First-principles data

With HSE06, as a correction to r2SCAN+rVV10, we obtain for the (121) K4Ba8SbAs3O4 surface [Pm] a HSE06 ionisation potential (IP) for the lowest-energy facet of 1.96 eV and an electron affinity χ calculated with HSE06 of 0.79 eV.
Calculations on an interstitial H atom (H(i)) in ScHf3P4 [Pm-3m] with r2SCAN+rVV10 yield a binding energy of a single interstitial H atom of -1.30 eV, a relaxation volume of one H interstitial of 4.0 Å3 and a net spin moment change of the simulation cell after inserting one hydrogen atom of 0.00 μB.
With DFT-HSE06, we obtain for Cu2CdSnSe3S [Cm] a calculated Eg (direct) of 0.74 eV.
Calculations on Cu3Au-type ScPt3 (ISPIN = 1) with DFT-r2SCAN yield an E_form of -1.12 eV per atom. When ScPt3 (Pm-3m) is measured, the formation enthalpy is -380 kJ/mol.
With r2SCAN+U, we obtain for LiFeSiO4 [R3] a largest atom-resolved magnetic moment of 3.84 μB, a saturation magnetisation μ_0M_s of 0.00 T and an energy advantage of parallel spin alignment over the best alternative arrangement of -7 meV per magnetic atom.
With DFT-HSE06, we obtain for Tl2SrO2 [R-3m] a mean atomic volume of 23.6 Å3/atom.
With DFT-r2SCAN, we obtain for Hf3In2C2 [P-3m1] a net magnetic moment μ of 0.00 μ_B/atom.
With DFT-HSE06, we obtain for Sc3CNCl2 [R3m] a calculated VBM–CBM gap of 1.18 eV.